formula, space group, theory, V/N [Å³/atom], experimental value
Ru3Ta2Ce, P4/mmm, DFT-r2SCAN, 17, -
hexagonal perovskite Nb4Ba5O15, -, r2SCAN+rVV10, 14, "volume = 14.28 Å³/atom (298 K, diffraction)"
ordered GaSe0.5S0.5, P-3m1, r2SCAN+rVV10, 23, -
Fe5Si2B, I4/mcm, DFT-r2SCAN, 10, -
Ga16Mg7CaSi8As32, I-42m, r2SCANh, 23, -
ordered Sr0.75Ca0.25HfO3, Pm, DFT-HSE06, 13, -
WNi4, I4/m, DFT-r2SCAN, 11, volume = 11.67 Å³/atom (diffraction)
Mo2Cr2LaSr3O12, Pm, DFT-r2SCAN, 12, -